| formula | symmetry | system | expt. | functional | remark | result |
|---|---|---|---|---|---|---|
| rhombohedral ZnSrO2 | R-3m, rhombohedral | S(O), on 1 of 14 sublattice sites | ZnSrO2 (Pnma): band gap = 3.95 eV (nanostructure, optical absorption edge) | DFT-HSE06 | - | calculated width of the largest electronic gap close to EF 3.615 eV; calculated HOMO-LUMO gap 3.615 eV |
| BaHgSnS4 | Ama2 | - | band gap = 2.77 eV (powder) | DFT-HSE06 | - | calculated width of the largest electronic gap close to EF 2.907 eV; calculated HOMO-LUMO gap 2.907 eV |
| Cu2HgGeS3Te | Cm | Sb substituting for Te, 1 in 4 | - | DFT-HSE06 | - | calculated width of the largest electronic gap close to EF 0.503 eV; calculated HOMO-LUMO gap 0.503 eV; total spin moment per cell 1 μ_B; maximum spin magnetic moment on a single atom 0.216 μ_B |
| ZrNb3O6 | R-3 | Hf substituting for Nb, 1 in 12 | - | DFT-HSE06 | - | calculated width of the largest electronic gap close to EF 1.059 eV; calculated HOMO-LUMO gap 1.059 eV; total spin moment per cell 1 μ_B; maximum spin magnetic moment on a single atom 0.134 μ_B |
| Na4MgSi2Se6 | C2 | - | band gap = 2.85 eV (monoclinic) | HISS | - | calculated width of the largest electronic gap close to EF 4.156 eV; calculated HOMO-LUMO gap 4.156 eV |
| SnGaF5 | C2/c | Tl substituting for Sn, 1 in 4 | - | DFT-HSE06 | - | calculated width of the largest electronic gap close to EF 2.491 eV; calculated HOMO-LUMO gap 1.597 eV; total spin moment per cell 1 μ_B; maximum spin magnetic moment on a single atom 0.257 μ_B |
| orthorhombic ordered Cd0.25Zn0.75Se0.5Te0.5 | Amm2, orthorhombic | neutral V(Cd), cell size N_atoms = 32 | - | mBJ | doubtful | calculated width of the largest electronic gap close to EF 0.982 eV |
| rhombohedral ordered Ca2NCl0.5I0.5 | R-3m, rhombohedral | O(N), on 1 of 8 sublattice sites | - | DFT-HSE06 | - | calculated width of the largest electronic gap close to EF 3.160 eV; calculated HOMO-LUMO gap 0.000 eV |
| monoclinic HNiOCl | Cm, monoclinic | - | - | HISS | - | calculated width of the largest electronic gap close to EF 5.413 eV; calculated HOMO-LUMO gap 5.413 eV; maximum spin magnetic moment on a single atom 1.739 μ_B |
| orthorhombic ordered Mg0.25Cd0.25Zn0.5O | Cmmm, orthorhombic | neutral V(O) (next to 1 Cd, 1 Mg and 4 Zn), cell size N_atoms = 32 | - | DFT-HSE06 | - | calculated width of the largest electronic gap close to EF 1.942 eV; calculated HOMO-LUMO gap 1.942 eV |
| Cs2Rb2HgBi2 | R-3m | - | - | DFT-HSE06 | - | calculated width of the largest electronic gap close to EF 0.841 eV; calculated HOMO-LUMO gap 0.841 eV |
| orthorhombic Bi6Ca4O13 | Amm2, orthorhombic | - | band gap = 2.82 eV (powder, diffuse reflectance) | r2SCAN+D3(BJ) | - | calculated width of the largest electronic gap close to EF 2.247 eV; calculated HOMO-LUMO gap 2.247 eV |